[optB88-vdW] tetragonal tantalum tetratelluride (P4/mcc), +1.6% uniaxial strain along [001]: volume = 31 Å³ per atom [observed: unstrained TaTe4 (P4cc): volume 28.89 Å³/atom (diffraction)]